Calculated properties

Zn<sub>4</sub>Hg<sub>2</sub>Se<sub>2</sub>TeS<sub>3</sub> in No. 5 by r²SCAN => mean atomic volume 24.1 Å3/atom
Ca2H3Br in P-3m1 by SOGGA => mean atomic volume 14.3 Å3/atom
VOs in No. 221 by LDA => mean atomic volume 13.1 Å3/atom
In3Au6Bi2Sb in P1 by HSE => mean atomic volume 22.7 Å3/atom
CdHgBi<sub>2</sub>As<sub>2</sub> in No. 6 by AM05 => mean atomic volume 25.4 Å3/atom
CsLaTl2I6 in R3 by SevenNet-0 (machine-learned potential) => mean atomic volume 54.5 Å3/atom
VGeW in I4mm by HSE => mean atomic volume 14.3 Å3/atom
La<sub>5</sub>YAu<sub>4</sub>Ag<sub>2</sub> in No. 107 by r2SCAN+SOC => mean atomic volume 26.4 Å3/atom
Rb<sub>3</sub>ClBr<sub>2</sub> in No. 164 by vdW-DF3-opt2 => mean atomic volume 38.4 Å3/atom
InGa<sub>2</sub>B<sub>2</sub>As<sub>5</sub> in No. 44 by r2SCAN+D3(BJ)-ATM => mean atomic volume 19.5 Å3/atom
SrSiP2 in I-42d by r²SCAN => mean atomic volume 23.0 Å3/atom
CaMg<sub>3</sub>H<sub>4</sub>P<sub>4</sub> in No. 3 by r²SCAN (remark: doubtful: it relaxed to a cell whose proportions differ from the given one's by over 8%) => mean atomic volume 18.1 Å3/atom
YAgSn in F-43m by OFR2 => mean atomic volume 24.5 Å3/atom
CdSe in Cmc21 by LDA => mean atomic volume 26.9 Å3/atom; vs experiment: CdSe (P63mc): volume 28.05 Å³/atom (diffraction)
V<sub>2</sub>Pd in No. 69 by r2SCAN+SOC => mean atomic volume 13.7 Å3/atom
rhombohedral trinickel carbide, -1% [11-20] uniaxial strain by r2SCAN+rVV10 => mean atomic volume 9.5 Å3/atom